Computed values

MACE-MPA-0 (machine-learned potential) gives KScZr2O6 [Amm2] (at 8 GPa) a V/N of 14 Å³ per atom. rigid-ion Morse (force field) gives Zn2SnO4 [Pbam] a V/N of 11 Å³ per atom. GGA-PBE predicts that IrPtO4 [Pmmm] (-1% biaxial strain in the (001) plane) has a V/N of 11 Å³ per atom. r²SCAN+rVV10 predicts that trigonal InGa₃Se₃S [P3m1, no. 156] (-2% biaxial strain parallel to (0001)) has a V/N of 24 Å³ per atom. LDA+SOC predicts that cubic LiPtIn₂ [Fm3̄m, no. 225] has a V/N of 17 Å³ per atom. EAM (force field) gives CuCoPtNi [Pmmm] (-0.75% biaxial strain in the (100) plane) a V/N of 12 Å³ per atom. GGA-PBEsol predicts that trigonal HgZnSe₂ [P3m1, no. 156] has a V/N of 26 Å³ per atom. MACE-MPA-0+D3(BJ) (machine-learned potential) predicts that trigonal Sn₅S₈Se₂ [P3̄m1, no. 164] (P3̄m1 ordering, 20% unlike pairs) has a V/N of 23 Å³ per atom. PBE+D3 predicts that WZ aluminium arsenide has a V/N of 23 Å³ per atom. As measured, AlAs (F-43m) has a volume of 22.67 Å³/atom (diffraction). PET-OMat-S (machine-learned potential) predicts that tetragonal BaZn₂Sn₂ [P4/nmm, no. 129] has a V/N of 26 Å³ per atom. Measurements on it find a volume of 24.92 Å³/atom (diffraction). GGA-PBEsol predicts that hexagonal Pt₂Cu₃Al₃ [P6̄m2, no. 187] has a V/N of 15 Å³ per atom. GGA-PBEsol gives hexagonal Ga₃V₃N₈ [P6̄, no. 174] (uniaxial [0001] strain of +1.5%) a V/N of 13 Å³ per atom. GGA-PBEsol predicts that orthorhombic SnGeO₄ [Pmn2₁, no. 31] (uniaxial [100] strain of +4.5%) has a V/N of 11 Å³ per atom. MACE-MPA-0+D3(BJ) (machine-learned potential) predicts that calcium magnesium disilicate diopside (+2% biaxial strain parallel to (001)) has a V/N of 11 Å³ per atom. In experiments on unstrained CaMgSi2O6 (C2/c), the volume is 10.98 Å³/atom (diffraction). PET-OMat-S (machine-learned potential) predicts that cubic ferrous chromite (FeCr₂O₄) [Fd3̄m, no. 227] (uniaxial [110] strain of -2%) has a V/N of 11 Å³ per atom. Experiment gives unstrained FeCr2O4 (Fd-3m) a volume of 10.50 Å³/atom (diffraction). AM05 predicts that trigonal Ge₃Si [P3m1, no. 156] has a V/N of 22 Å³ per atom.